Calculated properties

Task: estimate the DFT-PBEsol result for NaRuO3 [P21/c].
Answer: energy of formation -1.18 eV/atom

Task: estimate the DFT-r2SCAN result for Sr2Zn3Al5 [P-4m2] ((110)-plane biaxial strain: +3%).
Answer: density of states within about 0.2 eV of the Fermi level 0.350 states/eV per atom, energy relative to the unstrained cell 12.65 meV/atom and mean in-plane stress, positive in tension 3.216 GPa

Task: estimate the HSE06+D3 result for C13H10N4O5 [C2] (-1.5% biaxial strain in the (010) plane).
Answer: volume 9.6 Å³/atom
Experimentally, unstrained C13H10N4O5 (C2) has a volume of 9.89 Å³/atom (120 K, diffraction).

Task: estimate the MS-B86bl result for GaB5P6 [P3m1] (-1.5% biaxial strain in the (10-10) plane).
Answer: density of states within about 0.4 eV of the Fermi level 0.070 states/eV per atom